Computed values

Measurements on LaAu (Pnma) find a = 7.605 Å (single crystal, 295 K, single-crystal X-ray diffraction, on the paper's own axes).
Q: What does LAK give for orthorhombic LaAu (No. 62)?
A: The length of lattice vector a is 7.769 Å, the cell length b is 5.015 Å and the length of lattice vector c is 6.061 Å.

Measurements on In2O3 (phase not stated) find a Young's modulus of 160.03 GPa (film, 298 K, crystallised by plasma bombardment at -800 V bias, on glass, 30 nm indentation depth, nanoindentation).
Q: What does HSEsol give for c-diindium trioxide?
A: The orientation-averaged shear modulus G is 69.1 GPa, the isotropic Young's modulus is 184 GPa, the ν_iso is 0.333, the elastic tensor component C11 is 273 GPa, the elastic tensor component C12 is 138 GPa and the elastic tensor component C13 is 138 GPa.

Task: estimate the B3LYP result for orthorhombic BaLa2In2S7 (No. 55).
Answer: enthalpy of formation -1.77 eV atom⁻¹

When K3Cu3Th2S7 (Cmcm) is measured, the optical gap is 2.49 eV (at an unstated temperature, by optical spectroscopy).
Task: estimate the r2SCAN with independent particles and HSE06's gap, where absorption reaches 1 per μm result for orthorhombic K3Cu3Th2S7 (No. 63) (structure from r2SCAN relaxation).
Answer: calculated E_g^opt 2.89 eV

Q: What does MS2 give for triclinic La4Cu6MnS10 (No. 2)?
A: The enthalpy of formation is -1.26 eV atom⁻¹.

In the lab, Y3Al5O12 (Ia-3d) shows a volume of 10.77 Å³/atom (293 K, diffraction).
Q: What does optB86b-vdW give for Y3Al5O12 garnet?
A: The mean atomic volume is 10.9 Å3/atom.

When AlBr3 (P21/c) is measured, the formation enthalpy is -527.2 kJ/mol (monoclinic, 298 K).
Task: estimate the BEEF-vdW, with its ensemble's spread result for monoclinic aluminium tribromide (No. 14).
Answer: enthalpy of formation -1.14 eV atom⁻¹

Measurements on HoVO4 (I41/amd) find a volume of 13.30 Å³/atom (diffraction).
Q: What does DFT-r2SCAN give for tetragonal holmium vanadate (No. 141)?
A: The mean atomic volume is 13.1 Å3/atom.

As measured, SbTeI (C2/m) has a = 13.698, b = 4.229, c = 9.191 Å (monoclinic, single crystal, single-crystal XRD, on the paper's own axes).
Q: What does r2SCAN-L give for monoclinic antimony telluride iodide (No. 12)?
A: The length of lattice vector a is 14.584 Å, the cell length b is 4.304 Å, the length of lattice vector c is 9.724 Å and the β is 130.22 °.

Measurements on FeSi (P213) find a C44 of 125.2 GPa (single crystal, 300 K).
Q: What does BLYP give for ε-FeSi (P213)?
A: The elastic tensor component C33 is 287 GPa, the elastic tensor component C44 is 134 GPa and the elastic tensor component C66 is 134 GPa.

Measurements on ZrFe2 (Fd-3m) find a saturation moment per atom of 1.03 μB (MgCu2 type).
Task: estimate the PBE+D3 result for cubic Laves phase ZrFe2.
Answer: magnetization M 0.99 μB/atom

Task: estimate the revTPSS result for hexagonal Pr3Ga3Ge2O10S3 (No. 190).
Answer: length of lattice vector a 10.123 Å and length of lattice vector c 7.419 Å

Experimentally, MnAs (P63/mmc) has an ordered moment of 3.5 μB (NiAs type, powder, for Mn, 130 K, magnetic form factor extrapolated to zero scattering vector, neutron diffraction) and an ordered moment of 0.23 μB (NiAs type, for As, magnitude only, polarized neutron diffraction).
Task: estimate the revPBE result for alpha-manganese monoarsenide (No. 194).
Answer: spin moment per Mn atom 3.15 μ_B and spin moment per As atom 0.13 μ_B

Task: estimate the DFT-r2SCAN result for paramelaconite (Cu4O3).
Answer: enthalpy of formation -0.65 eV atom⁻¹

When TbMnO3 (Pnma) is measured, the ordered moment is 3.9 μB (single crystal, for Mn, 15 K, neutron diffraction).
Q: What does rev-vdW-DF2 give for orthorhombic terbium manganite (remark: 4f moments left out)?
A: The spin moment per Mn atom is 3.00 μ_B.

When Ni3Al (Pm-3m) is measured, the Debye temperature is 360 K (X-ray diffraction).
Q: What does DFT-HSE06 give for L12 trinickel aluminide?
A: The Θ_D is 508 K.

Measurements on Hf3Si2 (P4/mbm) find a = 6.982 Å (powder, Debye-Scherrer X-ray diffraction).
Task: estimate the vdW-DF3-opt2 result for tetragonal Hf3Si2 (No. 127).
Answer: length of lattice vector a 7.005 Å and length of lattice vector c 3.627 Å

Measurements on BiCu3S3 (P212121) find a highest zone-centre phonon of 331 cm⁻¹ (film, Raman).
Task: estimate the revTPSS result for wittichenite BiCu3S3 (remark: it relaxed far from the starting structure; without LO-TO splitting).
Answer: maximum zone-center phonon frequency (no LO-TO splitting) 353 cm^-1

Measurements on YbP (Fm-3m) find a C11 of 270.3 GPa (NaCl structure, single crystal, Brillouin scattering) and a C12 of 150.4 GPa (NaCl structure, single crystal, Brillouin scattering).
Task: estimate the rVV10 result for rock-salt ytterbium(III) phosphide.
Answer: orientation-averaged shear modulus G 40.3 GPa, isotropic Young's modulus 101 GPa, ν_iso 0.256, elastic tensor component C11 168 GPa, elastic tensor component C12 19.6 GPa and elastic tensor component C13 19.6 GPa

Measurements on BiSCl (Pnma) find a band gap of 1.89 eV (experimental value quoted from Springer Materials).
Task: estimate the r2SCAN+D3 result for demicheleite-(Cl) (bismuth thiochloride).
Answer: calculated band gap 2.17 eV

Q: What does vdW-DF2 give for monoclinic Mg7Si4O14(OH)2 (No. 5)?
A: The length of lattice vector a is 10.393 Å, the cell length b is 11.831 Å, the length of lattice vector c is 5.771 Å and the β is 126.35 °.

When MgS (F-43m) is measured, a = 5.62 Å (zincblende).
Task: estimate the AM05 result for zinc-blende magnesium monosulfide.
Answer: length of lattice vector a 5.672 Å

Measurements on CeO2 (Fm-3m) find a zone-centre TO phonon of 275 cm⁻¹ (fluorite).
Task: estimate the HSEsol result for cubic ceric oxide.
Answer: zone-centre transverse optical phonon frequency 282 cm^-1

Task: estimate the r2SCAN+rVV10 result for triclinic cupric tungstate.
Answer: E_coh 5.82 eV atom⁻¹

When RbI (Fm-3m) is measured, the longitudinal speed of sound is 2.24 km/s (B1, polycrystal), the transverse speed of sound is 1.16 km/s (B1, polycrystal) and the Debye temperature is 107.8 K (NaCl structure, 0 K, from elastic constants, low-temperature limit).
Task: estimate the BEEF-vdW result for rock-salt rubidium iodide (No. 225).
Answer: longitudinal sound speed c_l 2.27 km s⁻¹, transverse sound velocity v_t 1.27 km s⁻¹ and Θ_D 107 K

Experimentally, CoCO3 (R-3c) has a bulk modulus of 125 GPa (calcite structure, powder, 300 K, high-pressure energy-dispersive XRD).
Q: What does r2SCAN, Reuss's bound, as under hydrostatic pressure give for spherocobaltite (cobaltous carbonate)?
A: The compression modulus is 131 GPa.

Task: estimate the B3LYP result for rock-salt terbium(III) nitride.
Answer: orientation-averaged shear modulus G 122 GPa, isotropic Young's modulus 293 GPa, ν_iso 0.198, elastic tensor component C11 315 GPa, elastic tensor component C12 85.3 GPa and elastic tensor component C13 85.3 GPa

Task: estimate the rVV10 result for witherite (barium carbonate) (No. 62).
Answer: calculated band gap 4.22 eV

Experimentally, Dy2O3 (Ia-3) has a band gap of 4.8 eV.
Q: What does B3LYP give for cubic dysprosium sesquioxide (No. 206) (structure from r2SCAN relaxation) (remark: 4f levels left out)?
A: The calculated lowest direct bandgap is 5.93 eV.

As measured, CuGaTe2 (I-42d) has a band gap of 1.24 eV (chalcopyrite, direct).
Task: estimate the B3LYP result for chalcopyrite copper gallium ditelluride (No. 122) (geometry optimized at the r²SCAN+rVV10 level).
Answer: calculated lowest direct bandgap 1.57 eV

Q: What does B3LYP give for Cs2CuNbSe4 (Fddd)?
A: The calculated band gap is 2.97 eV.

Measurements on CdSe (F-43m) find a Young's modulus of 53 GPa (film, on GaSb (211)B substrate, nanoindentation). Measurements on CdSe (P63mc) find a shear modulus of 15.3 GPa and a Poisson's ratio of 0.37.
Task: estimate the PBE+D3 result for zinc-blende cadmium(II) selenide (No. 216).
Answer: orientation-averaged shear modulus G 13.8 GPa, isotropic Young's modulus 38.0 GPa, ν_iso 0.374, elastic tensor component C11 60.2 GPa, elastic tensor component C12 45.1 GPa and elastic tensor component C13 45.1 GPa